Calculated properties

Formula & Symmetry & Case & Functional & Remark & Result & measured \\
\hline
zirconium mononitride & P6$_{3}$/mmc, no. 194 & (0001) in-plane biaxial strain of -0.8% & PET-OMAD-S (machine-learned potential) & - & energy relative to the unstrained cell 2.362 meV/atom; mean in-plane stress, positive in tension -4.098 GPa & - \\
cubic perovskite barium titanium oxide & - & - & PBE & - & electron effective mass 0.60 electron masses & BaTiO3 (P4mm): electron mass = 6.5 m_e \\
FeNi$_{2}$TeO$_{6}$ & R3, no. 146 & (0001) in-plane biaxial strain of -2% & PBE & not the ground state; doubtful: the run may have ended in a false, metastable or unconverged electronic or spin state & density of states within about 0.2 eV of the Fermi level 0.593 states/eV per atom; spin polarisation near the Fermi level -0.71 %; largest spin moment on one atom 1.490 μB; energy relative to the unstrained cell 72.69 meV/atom; mean in-plane stress, positive in tension -0.335 GPa & - \\
Cs$_{2}$AgMn$_{3}$F$_{12}$ & R-3m, no. 166 & - & PBE+U & - & largest spin moment on one atom 3.870 μB & - \\
zinc(II) selenide & - & - & TPSS & - & volume 23 Å³ per atom & volume = 22.55 Å³/atom (diffraction) \\
WMo2N3 & P63/mmc & at 2.5 GPa & PBE & - & volume 10 Å³ per atom & - \\
ordered Zn$_{0.5}$Hg$_{0.5}$S$_{0.5}$Te$_{0.5}$ & Pmm2, no. 25 & shear strain of +3% between the [100] and [001] directions & PBEsol & - & mean distance to the nearest neighbour 2.491 Å; shortest distance from S to its first shell of neighbours 2.390 Å; longest distance from S to its first shell of neighbours 2.574 Å & - \\
indium(III) nitride & - & - & optB88-vdW & - & volume 16 Å³ per atom & volume = 15.39 Å³/atom (diffraction) \\
ordered Sn$_{0.2}$Si$_{0.8}$C & Imm2, no. 44 & - & MACE-MPA-0 (machine-learned potential) & - & bulk modulus 195 GPa & - \\
diamond-cubic Ge & Fd-3m & - & PET-OMAD-S (machine-learned potential) & without LO-TO splitting & highest zone-center phonon 284 cm⁻¹ & highest zone-centre phonon = 301 cm⁻¹ (Raman spectroscopy) \\
ordered In$_{0.4}$Ga$_{0.6}$P & R3m, no. 160 & - & PET-OMat-S (machine-learned potential) & - & shear modulus (Hill average) 38.88 GPa; Young's modulus (Hill average) 97.61 GPa; elastic constant C11 122.0 GPa; elastic constant C12 39.01 GPa; elastic constant C13 33.59 GPa; elastic constant C33 142.2 GPa & - \\
clinopyroxene magnesium metagermanate & - & - & PBEsol & - & hole mass (harmonic mean over directions) 2.027 m_e & - \\